First-principles data

HSE06 run on MgLa2Te3Se (space group Pnma, no. 62) finished: volume = 37.6 Å³/atom
r2SCANh run on Cd16Ge16AsN31 (space group P1) finished: volume = 13.3 Å³/atom
r2SCAN run on niobium nickel thallium antimonide (Nb2Ni8TlSb2) (space group I4/mmm, no. 139) finished: volume = 16.0 Å³/atom
r2SCAN+rVV10 run on Au2Na8Te5Br2Cl28 (space group P-1, no. 2) finished: volume = 26.8 Å³/atom
r2SCAN run on magnesium zirconium tin nitride (Mg2Zr3Sn3N) (space group P63/mcm, no. 193) finished: volume = 19.5 Å³/atom
r2SCAN run on lithium aluminum carbide (LiAlC) (space group F-43m, no. 216) finished: volume = 9.8 Å³/atom
r2SCAN run on scandium hafnium titanium nitride (ScHfTi2N4) (space group P63/mmc, no. 194) finished: volume = 10.4 Å³/atom
r2SCAN run on fergusonite TaHoO4 (space group C2/c, no. 15) finished: volume = 12.1 Å³/atom
r2SCAN run on Na2CaAl2SiO12P2 (space group I41/acd, no. 142) finished: volume = 10.0 Å³/atom
HSE06 run on Sr6Si2O9Te (space group Fm-3m, no. 225) finished: volume = 18.4 Å³/atom
r2SCAN+rVV10 run on BiInSn6Te8 (space group Fm-3m) finished: volume = 32.0 Å³/atom
HSE06 run on HfMgDyK3O6 (space group P6322, no. 182) finished: volume = 14.4 Å³/atom
r2SCAN run on PrO(NO3) (space group P-62c) finished: volume = 12.6 Å³/atom
r2SCAN run on niobium carbide (Nb10C7) (space group C2/m, no. 12) finished: volume = 13.0 Å³/atom
r2SCAN run on Li3SF (space group Pm-3m, no. 221) finished: volume = 11.3 Å³/atom
PBEsol run on Al2Hf7Y2Ca3Te5 (space group I4/mmm, no. 139) finished: volume = 24.6 Å³/atom
r2SCAN+rVV10 run on Mg2LiTe2I (space group Cmc21, no. 36) finished: volume = 33.1 Å³/atom
LDA run on intermetallic SrZn3Al2 (space group Cmmm, no. 65) finished: volume = 17.9 Å³/atom
r2SCAN run on lithium magnesium niobium phosphide (Li5MgNbP4) (space group Pmmn, no. 59) finished: volume = 18.5 Å³/atom
r2SCAN run on tantalum oxide (Ta2O5) (space group I4/mmm, no. 139) finished: volume = 14.2 Å³/atom; vs lab value: Ta2O5 (Pmmm): volume = 12.73 Å³/atom (diffraction)
r2SCAN run on AlSiC2 (space group P-3m1, no. 164) finished: volume = 10.6 Å³/atom
r2SCAN run on Ta2InBa4TlO12 (space group P4/m, no. 83) finished: volume = 14.6 Å³/atom
r2SCAN run on GeSi2O6 (space group Pbcn, no. 60) finished: volume = 10.7 Å³/atom
r2SCAN+rVV10 run on Al2Ti3Se8Br2 (space group R-3m) finished: volume = 28.8 Å³/atom
r2SCAN run on zirconium germanide (Zr5Ge4) (space group P4/m, no. 83) finished: volume = 21.0 Å³/atom
HSE06 run on H-type La2Si2O7 (space group P-1) finished: volume = 13.3 Å³/atom; vs lab value: volume = 13.17 Å³/atom (diffraction)
r2SCAN run on double perovskite La2LiSbO6 finished: volume = 12.9 Å³/atom; vs lab value: volume = 12.81 Å³/atom (diffraction)
r2SCAN run on MnPt4 (space group P2/m) finished: volume = 15.1 Å³/atom
r2SCAN+U run on Ba2ScMoO6 (space group I4/mmm) finished: volume = 13.8 Å³/atom
r2SCAN run on intermetallic Pd2PtAl6 (space group P1, no. 1) finished: volume = 16.5 Å³/atom
r2SCAN+rVV10 run on Cs2TiO3 (space group Cmcm) finished: volume = 22.9 Å³/atom
r2SCAN run on radium oxide (RaO) (space group P63/mmc, no. 194) finished: volume = 27.4 Å³/atom